Computed values

Crystal, Space group, System, Method, Result, expt.
In2SeS, Cm, +2% uniaxial strain along [010], r²SCAN+D3(BJ), calculated minimum direct energy gap 1.659 eV, -
Ag2CuPS4, I-4, -, HSE12, calculated minimum direct energy gap 3.034 eV; hole effective mass (harmonic mean over directions) 0.816 mₑ, -
SrSc2TiO6, P-3m1, -, mTASK, calculated minimum direct energy gap 2.938 eV, -
Pd2Se2IBr3, Pm, -, HISS+SOC, calculated minimum direct energy gap 0.853 eV, -
Cs2SnCl2I2, I4/mmm, +0.8% biaxial strain in the (100) plane, HSE06 hybrid DFT, "calculated minimum direct energy gap 2.181 eV; energy relative to the unstrained structure 0.497 meV per atom; average in-plane normal stress (+ tensile, − compressive) 0.220 GPa", unstrained Cs2SnCl2I2 (I4/mmm): optical gap 2.62 eV
CsRbCd2P2, P4mm, (001) in-plane biaxial strain of +0.8%, HSE06 hybrid DFT, "calculated minimum direct energy gap 1.236 eV; energy relative to the unstrained structure 0.702 meV per atom; average in-plane normal stress (+ tensile, − compressive) 0.475 GPa", -
AlB2P2As, I-4m2, (001) in-plane biaxial strain of -1%, GW (G₀W₀@r²SCAN), calculated minimum direct energy gap 1.597 eV, -
Pb2Zn2S3Te, R3m, constrained to the Cd2Zn2S3Te lattice, SCAN0, calculated minimum direct energy gap 1.927 eV, -